DFT results

Crystal & Space group & Case & Theory & Remark & Result & measured \\
\hline
Ge3Si3N8 & Imm2 & neutral N interstitial, 28-atom cell & BLYP+D3 & doubtful & total spin moment per cell 0.500 μB; highest spin moment of any atom 0.282 μB & - \\
Mg5ZnO6 & Cm & Vac_Mg^{0} (site 5 of 5), 36-atom supercell & r2SCAN & - & total spin moment per cell 2 μB; highest spin moment of any atom 0.183 μB & - \\
ordered Mg0.75Zn0.25O & Pm-3m & - & PBE & - & total (electronic + ionic) dielectric constant 13.8 & - \\
ZnSn2O5 & Cmcm & (001) face, 15.6 Å thick film & HSE06@PBE & - & ionization potential 7.92 eV & - \\
TaNbO5 & P2/m & - & LDA+U & - & cell volume per atom 16.3 Å^3/atom & - \\
ordered Ba0.5Sr0.5F2 & R-3m & (11-20) face, 6.4 Å thick film & HSE06@PBE & - & computed Eg (direct) 7.172 eV & - \\
SO3 & R-3c & - & LDA & - & formation energy from the elements -0.73 eV atom⁻¹ & SO3 (β, P21/c): formation enthalpy -105.92 kcal/mol (298 K) \\
FeCo3 & Pm-3m & (111) surface, 8.0 Å film & vdW-DF-cx & doubtful: it includes the strain energy of another functional's geometry & surface energy per unit area 2.88 J/m^2 & - \\
alpha-Zr & P63/mmc & Vac_Zr^{0}, pure-element reservoirs, 36-atom supercell & PET-OMat-S (machine-learned potential) & - & formation energy E_f 2.28 eV & Zr (β (bcc), Im-3m): vacancy formation energy 1.75 eV \\
alpha-cristobalite SiO2 & - & (001) face, 8.8 Å thick film & PET-OMat-S (machine-learned potential) & - & surface energy per unit area 1.91 J/m^2 & SiO2 (phase not stated): mean surface energy 0.307 J/m² (silica) \\
Co2Ni2Cu & - & (001)-cut slab, thickness: approx. 12 Å, indexing: ordered cell & PBE & - & DOS within ~0.2 eV of EF 1.126 states/eV per atom; spin polarization ratio near the Fermi energy -73.97 %; highest spin moment of any atom 1.850 μB & - \\
ordered Sc0.75Ga0.25N & I4/mmm & (100) face, 6.7 Å thick film & LDA & - & E_vac − E_CBM 3.33 eV & - \\
Hf3ZrGe4Si4 & C222 & - & PBE & - & DOS within ~0.4 eV of EF 0.312 states/eV per atom & - \\
MnCoNi2 & Pmmm & - & SevenNet-0 (machine-learned potential) & not the ground state & Hill-averaged shear modulus GH 46.18 GPa; Hill-averaged Young's modulus 124.0 GPa; Poisson's ratio (Voigt–Reuss–Hill average) 0.343; longitudinal sound velocity vl (polycrystalline) 4.728 km s⁻¹; vt (polycrystal) 2.312 km s⁻¹; Debye characteristic temperature from elastic data 346.5 K & - \\
ordered Sn0.5Si0.5SSe & C2 & Si_Sn^{0}, +3% biaxial strain in the (001) plane ({110} in the parent tetragonal cell), 30-atom supercell & PBEsol & - & computed widest band gap in the vicinity of the Fermi level 1.738 eV; computed E_gap (HOMO-LUMO) 1.738 eV & - \\
2H-MoTe2 & P63/mmc & 2D form, 1-layer slab & rev-vdW-DF2 & - & E_vac − E_CBM 3.96 eV & MoTe2 (P63/mmc): electron affinity 4.14 eV (film, 5.6 nm, UPS valence edge combined with the Tauc gap) \\